{"formula": "AgH4BO4", "sg": "C2, no. 5", "xc": "r²SCAN+rVV10", "cell volume per atom [Å³/atom]": 8}
{"formula": "Ga2CoHf6", "sg": "P-62m, no. 189", "xc": "PBE", "cell volume per atom [Å³/atom]": 19}
{"formula": "TlIrKH7", "sg": "Cm, no. 8", "xc": "r²SCAN", "cell volume per atom [Å³/atom]": 15}
{"formula": "CdBiO2I", "sg": "P4mm, no. 99", "xc": "r²SCAN+D4", "cell volume per atom [Å³/atom]": 23}
{"formula": "HfO2", "sg": "Pca21", "experimental value": "HfO2 (P21/c): volume = 11.53 Å³/atom (diffraction)", "xc": "PBE", "cell volume per atom [Å³/atom]": 11}
{"formula": "PbBi2Se4", "sg": "R-3m", "xc": "r²SCAN+rVV10", "cell volume per atom [Å³/atom]": 29}
{"formula": "AuCs2I7", "sg": "I4/mmm, no. 139", "xc": "r²SCAN+rVV10", "cell volume per atom [Å³/atom]": 46}
{"formula": "Au3Ho", "sg": "P2_1/m, no. 11", "experimental value": "Au3Ho (Pmmn): volume = 19.13 Å³/atom (diffraction)", "xc": "PBE", "cell volume per atom [Å³/atom]": 20}
{"formula": "TlNbF6", "sg": "Fm-3m", "case": "no spin", "xc": "r²SCAN+U", "cell volume per atom [Å³/atom]": 26}
{"formula": "copper aluminate spinel", "experimental value": "volume = 9.40 Å³/atom (diffraction)", "xc": "r²SCAN", "cell volume per atom [Å³/atom]": 9}
{"formula": "manganese sesquioxide", "sg": "Pca2_1, no. 29", "experimental value": "Mn2O3 (Ia-3): volume = 10.48 Å³/atom (diffraction)", "xc": "r²SCAN+U", "cell volume per atom [Å³/atom]": 10}
{"formula": "TlNO2", "sg": "P3121", "xc": "HSE06", "cell volume per atom [Å³/atom]": 18}
{"formula": "Tl6UO12", "sg": "R-3", "xc": "PBEsol", "cell volume per atom [Å³/atom]": 14}
{"formula": "MnSn2F6", "sg": "P21/c", "xc": "r²SCAN+U", "cell volume per atom [Å³/atom]": 19}
{"formula": "U3Fe2Fr2O13", "sg": "R-3m, no. 166", "xc": "r²SCAN+U", "cell volume per atom [Å³/atom]": 18}
{"formula": "scheelite samarium vanadate", "experimental value": "SmVO4 (I41/amd): volume = 13.89 Å³/atom (diffraction)", "xc": "r²SCAN", "cell volume per atom [Å³/atom]": 12}
{"formula": "triiron tetraselenide", "sg": "I-42m, no. 121", "experimental value": "Fe3Se4 (C2/m): volume = 17.70 Å³/atom (diffraction)", "xc": "r²SCAN", "cell volume per atom [Å³/atom]": 24}
{"formula": "Si2O3F2", "sg": "Fdd2", "xc": "r²SCAN", "cell volume per atom [Å³/atom]": 15}
{"formula": "TiFe2NiO6", "sg": "Imma, no. 74", "xc": "r²SCAN+U", "cell volume per atom [Å³/atom]": 11}
{"formula": "Sr3SbI3", "sg": "Pm-3m, no. 221", "xc": "r²SCAN+rVV10", "cell volume per atom [Å³/atom]": 42}
{"formula": "AuLi2F6", "sg": "C2/m, no. 12", "xc": "r²SCAN", "cell volume per atom [Å³/atom]": 11}
{"formula": "AlLiSi2N4", "sg": "Pmn2_1, no. 31", "xc": "PBE", "cell volume per atom [Å³/atom]": 10}
{"formula": "In3Zr2", "sg": "P4/m, no. 83", "xc": "r²SCAN", "cell volume per atom [Å³/atom]": 22}
{"formula": "Be2Rb2O3", "sg": "Pnma, no. 62", "xc": "r²SCAN+rVV10", "cell volume per atom [Å³/atom]": 15}